[PET-OMat-S (machine-learned potential)] CrWB4 [P6/mmm]: mean atomic volume = 8 Å³/atom
[PET-OMat-S (machine-learned potential)] Co₄RhVS₈ [R3m, No. 160]: mean atomic volume = 15 Å³/atom
[rMS-RPBEl] AgAl₂Se₄ [P4̄2m, No. 111]: mean atomic volume = 26 Å³/atom
[GGA-PBEsol] Zr₂CuAsP [P3m1, No. 156], under an applied pressure of 10 GPa: mean atomic volume = 16 Å³/atom
[GFN1-xTB (tight binding)] BAl₃P₂As₂ [Cmm2, No. 35]: mean atomic volume = 19 Å³/atom
[revTPSS] Li₄OBr₂ [I4/mmm, No. 139], -1% (110) biaxial strain: mean atomic volume = 14 Å³/atom
[HSE] Ti₂NbCo₆Ni₃ [R3m, No. 160], +1% (112̄0) biaxial strain: mean atomic volume = 11 Å³/atom
[MS0] PtNi₃Si₂ [P6̄m2, No. 187]: mean atomic volume = 12 Å³/atom
[PET-OMat-S (machine-learned potential)] ScVTa₂O₈ [P2, No. 3], -1.5% (001) biaxial strain: mean atomic volume = 11 Å³/atom
[HSE] monoclinic Cu₂SiS₃, +3% (001) biaxial strain: mean atomic volume = 19 Å³/atom
[GGA-PBEsol] calcite-type iron borate, [0001] axis strained uniaxially by -1%: mean atomic volume = 9 Å³/atom [lab value: unstrained FeBO3 (R-3c): volume 8.95 Å³/atom (diffraction)]
[r²SCAN] In₂SnGeO₇ [Cm, No. 8]: mean atomic volume = 14 Å³/atom
[LDA] rhombohedral graphite (carbon) [R3̄m, No. 166], [11̄00] axis strained uniaxially by +1.2%: mean atomic volume = 9 Å³/atom [lab value: unstrained C (R-3m): volume 8.74 Å³/atom (diffraction)]
[vdW-DF2] H₈TiN₂F₆ [P3̄m1, No. 164]: mean atomic volume = 9 Å³/atom [lab value: volume 8.39 Å³/atom (diffraction)]
[PET-OMat-S (machine-learned potential)] NbCo₄Pt [F4̄3m, No. 216]: mean atomic volume = 13 Å³/atom
[N12] Rb₃NiH₆ [Fm3̄m, No. 225]: mean atomic volume = 16 Å³/atom
[r2SCAN+D3(BJ)] 1T''-vanadium ditelluride [C2/m, No. 12], +2% (010) biaxial strain: mean atomic volume = 25 Å³/atom
[MS-B86bl] Al4As3N [Pm-3m]: mean atomic volume = 16 Å³/atom
[AM05] Y₂PdAg [Fm3̄m, No. 225]: mean atomic volume = 22 Å³/atom
[r²SCAN] WCo3Al2 [P4/mmm]: mean atomic volume = 12 Å³/atom
[r²SCAN] barium aluminate [P6₃22, No. 182], [0001] axis strained uniaxially by +1.2%: mean atomic volume = 15 Å³/atom [lab value: unstrained BaAl2O4 (P6322): volume 14.82 Å³/atom (diffraction)]
[r²SCAN] KYNiCl₆ [P312, No. 149]: mean atomic volume = 28 Å³/atom
[GGA-PBE] Dy2PrFe3Ga [Cmcm]: mean atomic volume = 20 Å³/atom
[GGA-PBEsol] Y₅ZrZn₆ [Immm, No. 71]: mean atomic volume = 21 Å³/atom